DFT-LDA gives ScAlN2 (C2/m, no. 12) a theoretical electronic band gap of 0.65 eV.
GGA-PBE predicts that LaCuOS (P4/nmm) has an average volume per atom of 17.1 Å^3/atom. In the lab, LaCuOS (P4/nmm) shows a volume of 17.00 Å³/atom (diffraction).